{"formula": "rock-salt TaC", "sg": "Fm3̄m", "xc": "PBE", "V/N [A^3/atom]": 11, "experiment": "volume 11.04 Å³/atom (diffraction)"}
{"formula": "K₂TaNbO₆", "sg": "Fm3̄m", "xc": "PET-MAD-S 1.6+D3(BJ) (machine-learned potential)", "V/N [A^3/atom]": 13}
{"formula": "Na₄PNF₂", "sg": "P3m1", "xc": "PBE", "calculated electronic band gap [eV]": 0.0}
{"formula": "La4S5O", "sg": "Cm", "case": "-3.6% biaxial strain in the (001) plane", "xc": "PBE", "first-shell S bond distance (max.) [Å]": 3.418, "perpendicular strain ε_⊥ along the (001) normal [%]": 4.124}
{"formula": "NiSi₂", "sg": "Fm3̄m", "xc": "PBEsol", "B_0 [GPa]": 159}
{"formula": "ordered TiSi₀.₅Ge₀.₅", "sg": "Pmmm", "case": "-3% biaxial strain in the (001) plane", "xc": "PET-MAD-S 1.6 (machine-learned potential)", "V/N [A^3/atom]": 15}
{"formula": "delta-WN", "sg": "P-6m2", "xc": "PBE", "density of states N(E) averaged over approximately E_F ± 0.2 eV [states/eV per atom]": 0.525, "average v_F [10⁵ m/s]": 6.955}
{"formula": "Hf₂Mo₃N₅", "sg": "R3̄m", "xc": "optB88-vdW", "density of states N(E) averaged over approximately E_F ± 0.2 eV [states/eV per atom]": 0.556}
{"formula": "cubic K₂SnBr₆", "case": "-1.5% biaxial strain in the (110) plane", "xc": "RPBE", "V/N [A^3/atom]": 36}
{"formula": "NaYAsBr", "sg": "R3m", "case": "at 6 GPa", "xc": "BLYP", "V/N [A^3/atom]": 25}
{"formula": "Eu₃MnFeC₆", "sg": "P6₃/m", "xc": "PBE+U", "formation enthalpy [eV atom⁻¹]": 0.0}
{"formula": "In₃ScAl₂N₆", "sg": "P31m", "xc": "HSEsol", "calculated min. direct gap [eV]": 2.236}
{"formula": "BaZrO₂Cl₂", "sg": "P4mm", "xc": "PBE", "remark": "doubtful", "hole effective mass m_h* harmonically averaged over directions [m_0]": 1.517}
{"formula": "wurtzite GaP", "case": "+0.5% uniaxial strain along [1-100]", "xc": "WC", "calculated electronic band gap [eV]": 1.2, "experiment": "GaP (P63mc): band gap 2.19 eV (nanostructure, film, 10 K, photoluminescence excitation)"}
{"formula": "galena (PbS)", "sg": "Fm-3m", "case": "+3.6% uniaxial strain along [111], other dimensions held", "xc": "PBE", "nearest-neighbor distance averaged over all atoms [Å]": 3.040, "minimum distance from S to its nearest neighbors [Å]": 3.040, "first-shell S bond distance (max.) [Å]": 3.040}
{"formula": "RuCoNiSi₆", "sg": "P3m1", "xc": "SevenNet-0 (machine-learned potential)", "V/N [A^3/atom]": 14}
{"formula": "ordered In₀.₃₇₅Al₀.₆₂₅N", "sg": "Pm", "case": "on the lattice of Ga3Al5N8", "xc": "HSE06", "calculated electronic band gap [eV]": 3.5}
{"formula": "Y2Al5BN8", "sg": "P3m1", "xc": "HSE06", "calculated min. direct gap [eV]": 3.170}
{"formula": "InF₃", "sg": "Pm3̄m", "xc": "HSE06@PBE", "calculated electronic band gap [eV]": 5.8, "experiment": "InF3 (R-3c): band gap 8.2 eV"}
{"formula": "AlB₇N₈", "sg": "P6̄m2", "case": "at 3 GPa", "xc": "PBE+D3(BJ)", "V/N [A^3/atom]": 9}
{"formula": "Pb3Si3N8", "sg": "P-6", "xc": "PBEsol", "volumetric mass density [g/cm3]": 7.075, "nearest-neighbor distance averaged over all atoms [Å]": 1.854, "lattice parameter a [Å]": 8.334, "lattice constant c [Å]": 3.191, "Pb-site bond length averaged over the 4 nearest neighbours [Å]": 2.132}
{"formula": "BaZnF₄", "sg": "Cmc2₁", "case": "+0.5% uniaxial strain along [100]", "xc": "PBEsol", "calculated min. direct gap [eV]": 4.670}
{"formula": "MnNiP₂S₆", "sg": "C2", "xc": "TASK", "net magnetic moment μ [μB/atom]": 0.3}
{"formula": "hexagonal WSi2", "sg": "P6222", "xc": "PBEsol", "relative energy E_rel vs. the MoSi₂-type polymorph [meV atom⁻¹]": 67.57}